Computed values

HSE06@PBE run on HgZnPI (Pmm2), +2% biaxial strain in the (001) plane finished: theoretical E_g^dir = 2.069 eV
MS2 run on SnZrSe2Te2, sheet, +2.4% biaxial strain in its plane (remark: doubtful) finished: mean density of states in a window of roughly ±0.2 eV centred on E_F = 0.186 states/eV per atom
mBJ run on Cs2SnI6 (Fm-3m), +2% uniaxial strain along [001] finished: theoretical band-gap energy = 0.8 eV
DFT (PBE) run on AuInO3 (C2/c), -3% biaxial strain in the (010) plane, other dimensions held finished: E_strain = 18.03 meV per atom, average of the two in-plane principal stresses (tension taken as positive) = -6.803 GPa
DFT (PBE) run on Sr2ZrRuO6 (I4/m), +2% uniaxial strain along [001] finished: a-axis length = 5.674 Å, lattice parameter c = 8.330 Å, D_calc = 5.740 g/cm3, nearest-neighbor distance averaged over all atoms = 2.145 Å, shortest bond length from Sr to its first coordination sphere = 2.662 Å, d_max from Sr to its first coordination shell = 3.144 Å
MACE-MPA-0 (machine-learned potential) run on NaCl-type LuBi, +1.6% uniaxial strain along [111] finished: atomic volume = 30 Å^3/atom
DFT (PBE) run on rock-salt CsCl finished: polycrystalline Poisson's ratio ν (Hill average) = 0.287, longitudinal sound velocity v_l (polycrystalline) = 2.557 km s⁻¹, v_t (polycrystal) = 1.397 km s⁻¹, Debye temperature (elastic) = 131.1 K [lab value: CsCl (CsCl type, Pm-3m): longitudinal speed of sound 2.809 km/s (298 K, Hill average from single-crystal constants, ultrasonic pulse), transverse speed of sound 1.586 km/s (298 K, Hill average from single-crystal constants, ultrasonic pulse); CsCl (Pm-3m): Debye temperature 175 K; CsCl (cubic, Pm-3m): Poisson's ratio 0.27 (polycrystal, 293 K)]
DFT (PBE) run on Na2ZnS2 (Ibam) finished: harmonic average of the effective mass of holes over crystal directions = 0.736 m₀
PBEsol+U run on KCoO2 (I-4), +1.5% biaxial strain in the (001) plane, other dimensions held finished: maximum site-projected spin moment = 2.808 Bohr magnetons
DFT (PBEsol) run on Na2LiSbO4 (P-6m2), +1% biaxial strain in the (0001) plane, other dimensions held finished: E_strain = 1.376 meV per atom, average of the two in-plane principal stresses (tension taken as positive) = 2.000 GPa
SevenNet-0 (machine-learned potential) run on MgCd2ZnS4 (R3m) finished: lowest ω_opt(Γ) (< 0 if imaginary) = 37.94 cm-1
MEAM (force field) run on FePt (Imm2), +5.4% shear strain between [100] and [010] finished: E_strain = 11.48 meV per atom, shear stress σ_s = 5.124 GPa
MACE-MPA-0 (machine-learned potential) run on HfZr2VO8 (Pmm2) (remark: without LO-TO splitting) finished: highest Γ-point phonon frequency = 656 cm-1
SevenNet-0 (machine-learned potential) run on GeHfO4 (Cmmm) finished: bulk modulus B_0 = 206 GPa [lab value: GeHfO4 (I41/a): bulk modulus 242 GPa (high-pressure angle-dispersive powder X-ray diffraction)]
DFT (PBE) run on Hf3ZrO8 (P-4m2), -1% biaxial strain in the (100) plane finished: E_strain = 2.122 meV per atom, average of the two in-plane principal stresses (tension taken as positive) = -2.807 GPa
DFT (PBE) run on Al5P3As2 (R3m) finished: atomic volume = 22 Å^3/atom
PBE+U run on EuZnP (P6_3/mmc) finished: atomic volume = 22 Å^3/atom
r2SCAN meta-GGA run on Mn (Im-3m) finished: mean density of states in a window of roughly ±0.2 eV centred on E_F = 1.928 states/eV per atom, Fermi-surface average of v_F = 2.404 10⁵ m/s, spin polarization near E_F = 77.35 %, elastic stiffness coefficient c11 = 103.6 GPa, elastic stiffness coefficient c12 = 344.0 GPa, elastic stiffness coefficient c44 = 140.6 GPa
DFT (PBE) run on In2Al2AsSb3 (R3m) finished: E_form = -0.2 eV per atom
DFT (PBE) run on AlInGa4P4As2 (Cm), -1% biaxial strain in the (100) plane finished: theoretical band-gap energy = 1.3 eV
DFT-LDA run on Ti2S3Se (P3m1) finished: atomic volume = 19 Å^3/atom
DFT-LDA run on B2 YRh (Pm-3m), at 4 GPa finished: atomic volume = 18 Å^3/atom [lab value: YRh (Pm-3m) at ambient pressure: volume 19.77 Å³/atom (diffraction)]
PET-OMat-S (machine-learned potential) run on TaNbN2 (P-6) (remark: without LO-TO splitting) finished: highest Γ-point phonon frequency = 660 cm-1
r2SCAN meta-GGA run on SnNbS4 (P3m1) finished: theoretical band-gap energy = 0.0 eV
MACE-MPA-0 (machine-learned potential) run on Pb3ZrTi2O9 (P4mm), +1.6% uniaxial strain along [001] finished: atomic volume = 15 Å^3/atom
HSE06@PBE run on SnBiSbSe4, isolated sheet finished: theoretical band-gap energy = 0.7 eV
GFN1-xTB (tight binding) run on WMo3S8 (Pmm2) (remark: doubtful: it relaxed to a cell whose proportions differ from the given one's by over 8%) finished: atomic volume = 18 Å^3/atom
DFT (PBE) run on Mn2PI (R-3m), on the lattice of Mn2PBr finished: mean density of states in a window of roughly ±0.2 eV centred on E_F = 0.885 states/eV per atom, Fermi-surface average of v_F = 2.271 10⁵ m/s, spin polarization near E_F = -38.33 %, maximum site-projected spin moment = 2.441 Bohr magnetons
DFT (PBEsol) run on Sr2HfTiO6 (Amm2), +1% biaxial strain in the (001) plane finished: a-axis length = 7.999 Å, unit-cell edge length b = 5.752 Å, lattice parameter c = 5.694 Å, D_calc = 6.307 g/cm3, nearest-neighbor distance averaged over all atoms = 2.079 Å, shortest bond length from Ti to its first coordination sphere = 1.866 Å
GW (G₀W₀@LDA) run on hexagonal diamond Si, +2.4% biaxial strain in the (0001) plane finished: theoretical E_g^dir = 1.157 eV [lab value: unstrained Si (diamond, Fd-3m): smallest direct gap 3.3 eV (300 K)]
DFT (PBE) run on NbAsO5 (P4/nmm), -2% uniaxial strain along [110] finished: theoretical E_g^dir = 3.247 eV
DFT-LDA run on SnSbF (P-6m2) finished: mean density of states in a window of roughly ±0.2 eV centred on E_F = 0.472 states/eV per atom